We ran r2SCAN on neutral Va_{N} (next to 1 In and 5 Sc) in Sc6InN7 (space group R-3) (28-atom cell) and found that its mean outward shift of the defect site's first shell of neighbours is 0.059 Å and its largest shift of a host atom is 0.211 Å.
When Se substituting for P (site 1 of 2) in In6P2As3Sb (space group P1) (1 in 4) is calculated with MACE-MPA-0 (machine-learned potential), the substitution energy is -0.33 eV.
When neutral Va_{Sr} (site 3 of 3) in Sr5Bi3O (space group Fmmm) (36-atom cell) is calculated with HSE06, the density of states within about 0.4 eV of the Fermi level is 0.180 states/eV per atom.
We ran r2SCAN on CaZnGe (space group P63/mmc) and found that its density of states within about 0.2 eV of the Fermi level is 0.193 states/eV per atom.
We ran LDA on the (11-20) surface of MgVN2 (space group R-3m) (5.8 Å film) (remark: doubtful: it includes the strain energy of another functional's geometry) and found that its surface energy is 2.43 J/m2.
We ran HSEsol+SOC on V9Ir(110) (space group C2/m) (7.9 Å film) and found that its work function is 4.30 eV.
We ran N12 on neutral Va_{Ti} in TiSn2 (space group Fddd) (36-atom cell) and found that its density of states within about 0.4 eV of the Fermi level is 0.784 states/eV per atom.
When RuBiAs (space group P21/c) is calculated with r2SCAN, the density of states within about 0.4 eV of the Fermi level is 0.620 states/eV per atom.
When KScSe2(11-20) (space group R-3m) (9.9 Å film) is calculated with HSE06, the ionization energy is 4.88 eV.
When a sheet of CrAlSe3 (space group Cmc21) (1 layer) is calculated with rVV10, the net moment is 0.60 μB/atom.
When Mg4RhAu2Ag (space group R-3m) is calculated with PBEsol, the density of states within about 0.2 eV of the Fermi level is 0.332 states/eV per atom.
When a neutral Cu interstitial in SnGe7Se7Te (space group Pm) (32-atom cell, from the pure elements) is calculated with rVV10, the defect formation energy is 0.99 eV.
We ran MACE-MPA-0 (machine-learned potential) on neutral Co_{In} (8-fold site) in CoAuIn3 (space group P3m1) (30-atom cell, from the pure elements) and found that its defect formation energy is 1.57 eV.
We ran HSE12s on TiPdGe (space group P-62m) and found that its density of states within about 0.4 eV of the Fermi level is 0.375 states/eV per atom.
When a neutral O vacancy (3-fold site) in RbScSe2O6 (space group P63mc) (40-atom cell, from the pure elements) is calculated with r2SCAN+rVV10 (remark: doubtful: it includes the strain energy of another functional's geometry), the defect formation energy is 3.14 eV.
We ran PBEsol on CuZn2P2O8 (space group P-1) and found that its lattice constant a is 4.859 Å, its lattice constant b is 5.216 Å and its lattice constant c is 6.501 Å.
When EuCu2Al (space group C2/m) is calculated with PBEsol, the bulk modulus is 61 GPa.
When Ga4TeSeS2 (space group Pm) is calculated with HSE06+D3, the lattice constant a is 6.473 Å, the lattice constant b is 3.755 Å, the lattice constant c is 8.514 Å, the density is 4.528 g/cm³, the mean distance to the nearest neighbour is 2.392 Å and the β of the conventional cell is 103.1 °.
When Ti substituting for Mo in scheelite-type BaMoO4 (space group I41/a) (1 in 4) is calculated with PBEsol+SOC, the net spin moment of the cell is 2 μB, the largest spin moment on one atom is 0.558 μB and the largest orbital moment on one atom, in size is 0.003 μB.
When a sheet of GeAsSe (space group C2/m) (5 layers) is calculated with HSE06+D3, the cleavage energy is 0.27 J/m2.
We ran r2SCAN+D3(BJ) on ZrPtSe2Te2 (space group P3m1) and found that its lattice constant a is 3.871 Å and its lattice constant c is 11.89 Å.
We ran PET-OMat-S (machine-learned potential) on Hf4Zr2FeAs2 (space group Amm2) and found that its shear modulus (Hill average) is 60.81 GPa, its Young's modulus (Hill average) is 157.1 GPa, its highest zone-centre vibration of the computed cell is 230.7 cm⁻¹, its energy of mixing from Zr6FeAs2 and Hf6FeAs2 in the P-62m structure is 30.45 meV/atom, its Poisson's ratio (Hill average) is 0.292 and its longitudinal speed of sound in a polycrystal is 4.399 km/s.
We ran HSE06 on rubidium permanganate (space group Pnma) and found that its volume is 18.3 Å³/atom. In experiments on it, the volume is 17.42 Å³/atom (diffraction).
We ran r2SCAN on neutral Pd_{Ca} in Ca2MnPd9 (space group P4/mmm) (24-atom cell) and found that its density of states within about 0.4 eV of the Fermi level is 0.814 states/eV per atom, its spin polarisation near the Fermi level is -9.76 %, its net spin moment of the cell is 11.04 μB and its largest spin moment on one atom is 4.322 μB.
When La5Lu3Si8O28 (space group P1) is calculated with SevenNet-0 (machine-learned potential), the energy of formation is -3.23 eV/atom.
When V2MoCr (space group P4/mmm) is calculated with SevenNet-0 (machine-learned potential), the lowest optical phonon at the zone centre (negative if imaginary) is 79.15 cm⁻¹.
We ran r2SCAN+D3(BJ)-ATM on Te_{S} (site 2 of 3) in pentavanadium octasulfide (space group C2/m) (1 in 16) and found that its net spin moment of the cell is 18 μB and its largest spin moment on one atom is 1.925 μB.
We ran HSE06 on TlCdInBr6(11-20) (space group P312) (7.0 Å film) and found that its electron affinity is 3.80 eV.
We ran HSE06 on ordered ZnSe0.125Te0.875 (space group P3m1) and found that its calculated widest gap near the Fermi level is 1.681 eV and its calculated gap between filled and empty levels is 1.681 eV.
When S_{Se} (next to 3 Ca and 3 La) in Ca2LaSe3 (space group P-3m1) (1 in 12) is calculated with PET-OMAD-S (machine-learned potential), the substitution energy is -0.33 eV.
We ran MACE-MPA-0 (machine-learned potential) on MgHg3STe3 (space group Pm) and found that its volume is 33.9 Å³/atom.
We ran PBEsol+DMFT on FePt2(101) (space group I41/amd) (7.6 Å film) and found that its largest lasting moment of a d shell in the paramagnet is 2.984 μB and its largest instantaneous moment of a d shell is 3.095 μB.